First-principles data

PBEsol gives Ca$_2$TiO$_4$ [I4/mmm, tetragonal] (in the unit cell of Ca$_2$SiO$_4$) a calculated smallest direct gap of 2.341 eV.

DD-r2SCANH gives BaB$_2$PbO$_6$ [R$\bar{3}$, rhombohedral] (+1% (10$\bar{1}$0) biaxial strain) a calculated smallest direct gap of 5.375 eV.

HSE06 gives ZnSiN2 [R-3m] (-0.5% uniaxial strain along [11-20]) a calculated smallest direct gap of 4.333 eV.

HSE06 gives β-trisilicon tetranitride [P6$_3$/m, hexagonal] (at p = 9 GPa) a calculated smallest direct gap of 6.174 eV. In experiments on Si3N4 (γ, spinel, Fd-3m) at ambient pressure, the band gap is 5.05 eV.

HSE06+D3(BJ) gives ordered Hf$_{0.5}$Zr$_{0.5}$S$_2$ [P2/m, monoclinic] (-2.4% (001) biaxial strain) a calculated smallest direct gap of 1.671 eV.

mTASK predicts that HfSnO4 [P21/m] has a calculated smallest direct gap of 4.851 eV.

PBEsol predicts that wurtzite beryllium selenide (under biaxial strain of +3% in the (11$\bar{2}$0) plane, other dimensions fixed) has a calculated smallest direct gap of 3.634 eV. In experiments on unstrained BeSe (zincblende, F-43m), the smallest direct gap is 5.5 eV (direct gap at zone centre).

HSE06 predicts that Sr$_4$As$_2$ClBr [P2/m, monoclinic] (+1% (100) biaxial strain) has a calculated smallest direct gap of 2.062 eV.

evGW@r2SCAN predicts that GaAl$_2$P$_2$As [P3m1, trigonal] (at p = 1.5 GPa) has a calculated smallest direct gap of 3.007 eV.

DD-PBE0 predicts that Li3TaO4 [C2/m] (-3% biaxial strain in the (001) plane) has a calculated smallest direct gap of 4.456 eV. As measured, unstrained Li3TaO4 (alloy, Fm-3m) has a smallest direct gap of 4.95 eV (diffuse reflectance).

HSE12s+SOC predicts that Cs$_2$RbPF$_6$ [Fm$\bar{3}$m, cubic] has a calculated smallest direct gap of 5.328 eV, a hole effective mass (harmonic mean over directions) of 1.829 m_0, a shear modulus (VRH average) of 12.20 GPa, an E$_{Hill}$ of 32.61 GPa, an elastic constant C$_{11}$ of 61.92 GPa and an elastic constant C$_{12}$ of 18.75 GPa.

r2SCAN gives KLiCu$_2$Br$_4$ [I222, orthorhombic] (uniaxial strain ε = -1% along [010]) a calculated smallest direct gap of 3.028 eV.

HSE06 gives In2Ga2PAs3 [P3m1] (+3.6% uniaxial strain along [0001]) a calculated smallest direct gap of 0.284 eV.

HSE06 predicts that Hg$_3$Se$_2$Cl$_2$ [I2$_1$3, cubic] has a calculated smallest direct gap of 2.898 eV. Experiment gives it a band gap of 3.2 eV (diffuse reflectance).

HSE06 gives CuAlSnSe$_4$ [I$\bar{4}$, tetragonal] a calculated smallest direct gap of 1.799 eV.

HSE06 predicts that ordered In$_{0.6}$Al$_{0.4}$As [R3m, rhombohedral] (at p = 2 GPa) has a calculated smallest direct gap of 1.184 eV.

SCAN0 predicts that CdBiSbTe [R3m] has a calculated smallest direct gap of 1.389 eV.

HSE06 predicts that chalcopyrite silver selenogallate has a calculated smallest direct gap of 1.407 eV. As measured, AgGaSe2 (I-42d) has a band gap of 1.7 eV (optical absorption edge).

HSE06 gives vacancy-ordered double perovskite caesium hafnium chloride a calculated smallest direct gap of 5.590 eV. In the lab, it shows an optical gap of 5.6 eV (powder, photoluminescence excitation maximum of the intrinsic 375 nm emission).

BEEF-vdW predicts that RuAsP [Pmn2$_1$, orthorhombic] (under biaxial strain of +3% in the (001) plane, other dimensions fixed) has a calculated smallest direct gap of 0.790 eV.

TASK gives Cs$_3$TaS$_2$Se$_2$ [Fmm2, orthorhombic] (-2% (001) biaxial strain) a calculated smallest direct gap of 3.661 eV.

PBEsol predicts that Mg$_3$Zn$_2$S$_3$Se$_2$ [R3m, rhombohedral] (at p = 1 GPa) has a calculated smallest direct gap of 2.022 eV.

rVV10 predicts that N2S3O2 [C2/c] (at 6 GPa) has a calculated smallest direct gap of 1.000 eV.

GW (G₀W₀@PBEsol) predicts that ordered Si$_{0.5}$Ge$_{0.5}$ [P3m1, trigonal] (at p = 1.5 GPa) has a calculated smallest direct gap of 1.360 eV.

PBEsol predicts that MgCd$_3$S$_2$Se$_2$ [R3m, rhombohedral] (at p = 3 GPa) has a calculated smallest direct gap of 0.895 eV.

HSE06 predicts that Ca$_2$IrH$_5$ [I4mm, tetragonal] has a calculated smallest direct gap of 1.577 eV.

mBJ predicts that cubic yttrium sesquioxide has a calculated smallest direct gap of 6.005 eV. Experiment gives it a band gap of 5.6 eV (approximate value).

r2SCAN predicts that Cu$_2$AlBS$_4$ [I$\bar{4}$, tetragonal] (under biaxial strain of +1.6% in the (001) plane, other dimensions fixed) has a calculated smallest direct gap of 2.136 eV.

TASK gives CsInMo2O8 [P-3m1] (on the lattice of RbInMo2O8) a calculated smallest direct gap of 5.341 eV.

r2SCAN+rVV10 gives SnPbCd$_2$SeTe$_3$ [Pm, monoclinic] a calculated smallest direct gap of 1.000 eV.

DD-r2SCANH+SOC gives NaBiS$_2$ (sodium bismuth disulfide) [R$\bar{3}$m, rhombohedral] a calculated smallest direct gap of 1.863 eV. Experiment gives NaBiS2 (alloy, Fm-3m) a band gap of 1.4 eV (nanostructure, optical absorption).

HSE06 gives ordered BaSe$_{0.25}$Te$_{0.75}$ [Pmmm, orthorhombic] (at p = 6 GPa) a calculated smallest direct gap of 2.053 eV.